Calculated properties

Calculations on the (100) surface of Ge₂Hf₃ (P4/mbm) (10.6 Å thick) with rev-vdW-DF2 yield a D(E) averaged from about 0.2 eV below to about 0.2 eV above EF of 0.876 states/eV per atom.
With r2SCAN, we obtain for the (112̄0) surface of CNNbTi (R3m) (7.7 Å thick) a D(E) averaged from about 0.2 eV below to about 0.2 eV above EF of 0.391 states/eV per atom.
With rev-vdW-DF2, we obtain for CoHfSi (F4̄3m) a D(E) averaged from about 0.2 eV below to about 0.2 eV above EF of 1.396 states/eV per atom, an avg. Fermi velocity vF of 1.748 10⁵ m/s, a spin polarization around the Fermi energy of -28.62 % and a maximum spin magnetic moment on a single atom of 0.468 μB.
Calculations on CrN₂W (I4mm) with PBE yield a D(E) averaged from about 0.2 eV below to about 0.2 eV above EF of 0.594 states/eV per atom and an avg. Fermi velocity vF of 3.495 10⁵ m/s.
With PBEsol, we obtain for the (112̄0) surface of AuPt (R3̄m) (5.6 Å thick) a D(E) averaged from about 0.2 eV below to about 0.2 eV above EF of 1.018 states/eV per atom.
Calculations on the (11-20) surface of ZnAl3C3 (R3m) (5.1 Å film) with PBEsol yield a D(E) averaged from about 0.2 eV below to about 0.2 eV above EF of 0.168 states/eV per atom.
Calculations on the (001) surface of Co (Fm-3m) (13.8 Å film) with RPBE yield a D(E) averaged from about 0.2 eV below to about 0.2 eV above EF of 1.125 states/eV per atom, a spin polarization around the Fermi energy of -74.71 % and a maximum spin magnetic moment on a single atom of 1.845 μB.
With LDA, we obtain for the (100) surface of PdPb2 (I4/mcm) (10.5 Å film) a D(E) averaged from about 0.2 eV below to about 0.2 eV above EF of 0.666 states/eV per atom.
Calculations on a (010) slab of CaSb₂ (slab thickness of about 9 Å) with PBE+U (remark: doubtful) yield a D(E) averaged from about 0.2 eV below to about 0.2 eV above EF of 0.491 states/eV per atom.
Calculations on PbSnTe₄Tl₂ (C2/m) with PBEsol yield a D(E) averaged from about 0.2 eV below to about 0.2 eV above EF of 0.599 states/eV per atom.
With PBEsol, we obtain for BCo₂ (I4/mcm) a D(E) averaged from about 0.2 eV below to about 0.2 eV above EF of 1.057 states/eV per atom, a spin polarization around the Fermi energy of -49.86 % and a maximum spin magnetic moment on a single atom of 0.963 μB. In experiments on BCo2 (I4/mcm), the ordered moment is 0.76 μB (tetragonal I4/mcm, for Co, magnetization).
Calculations on the (112̄0) surface of CoMn (P6̄m2) (6.1 Å thick) with r2SCAN (remark: doubtful) yield a D(E) averaged from about 0.2 eV below to about 0.2 eV above EF of 1.747 states/eV per atom.
Calculations on the (100) surface of AuGa (Pnma) (9.3 Å thick) with r2SCAN yield a D(E) averaged from about 0.2 eV below to about 0.2 eV above EF of 0.359 states/eV per atom.
With PBE, we obtain for CGeSi₂ (R3m) a D(E) averaged from about 0.2 eV below to about 0.2 eV above EF of 0.217 states/eV per atom.
With r2SCAN, we obtain for CSnZr₂ MAX phase a D(E) averaged from about 0.2 eV below to about 0.2 eV above EF of 0.365 states/eV per atom.
Calculations on the (010) surface of B27 BFe (8.8 Å thick) with rev-vdW-DF2 yield a D(E) averaged from about 0.2 eV below to about 0.2 eV above EF of 0.873 states/eV per atom, a spin polarization around the Fermi energy of -62.19 % and a maximum spin magnetic moment on a single atom of 1.570 μB.